L21 Ni2HfAl; OFR2; spin moment per Ni atom 0.00 Bohr magnetons
B1 zirconium carbide; revPBE+D3; longitudinal acoustic velocity (vL) 8.31 km/s; shear sound velocity 5.08 km/s; Debye temperature TD 716 K [observed: longitudinal speed of sound 8.24 km/s (298 K), Debye temperature 587 K (diffraction)]
Ba2NiWO6 [Fm-3m]; r²SCAN+U; longitudinal acoustic velocity (vL) 5.66 km/s; shear sound velocity 3.16 km/s; Debye temperature TD 441 K
Li2In2GeSe6 [Cc, no. 9], r2SCAN+rVV10 optimized structure; G0W0 from r²SCAN; theoretical minimum direct band gap 2.71 eV [observed: band gap 2.3 eV (powder)]
B20 chromium monosilicide; revTPSS; volume per atom 11.8 A^3/atom [observed: volume 12.33 Å³/atom (diffraction)]
HfAu3 [Pmmn, no. 59]; MS2; lattice constant a 4.774 Å; length of lattice vector b 5.979 Å; lattice parameter c 4.882 Å
cubic strontium fluoride; LDA; heat of formation -4.20 eV/atom [observed: formation enthalpy -1218 kJ/mol (powder, 298 K, precipitation calorimetry)]
green phase BaTm2CuO5; r²SCAN+U; volume per atom 13.2 A^3/atom [observed: volume 13.39 Å³/atom (diffraction)]